Simulation summary

Within EAM (force field), Mo₂Ti₃ (space group R3̄m) (+1% biaxial strain in the (0001) plane) is found to have a lowest optical phonon at the zone centre (negative if imaginary) of 171.3 cm⁻¹.
KSmTe2 (space group R-3m) was studied in DFT-r2SCAN, where its energy of formation equals -1.57 eV/atom.
Sn₂PtEuSi (space group I4mm) was studied in DFT-r2SCAN, where its bulk modulus equals 83 GPa.
AlK₂H₅ (space group P4/mmm) was studied in SevenNet-0 (machine-learned potential), where its volume equals 15.4 Å³/atom.
BiPtBaO₆ (space group P312) (-0.5% uniaxial strain along [11-20]) was studied in MACE-MPA-0 (machine-learned potential), where its lowest optical phonon at the zone centre (negative if imaginary) equals 74.36 cm⁻¹.
Within v2-sregTM, SnIn₂ZnO₆ (space group R3) (-2.4% uniaxial strain along [0001]) is found to have a theoretical smallest direct gap of 1.587 eV.
Within r2SCAN+SOC, NiAs-type CuSn is found to have a volume of 18.6 Å³/atom. Experimentally, it has a volume of 19.33 Å³/atom (diffraction).
KCaSb (space group P4/nmm) was studied in DFT-HSE06, where its theoretical band gap equals 2.13 eV.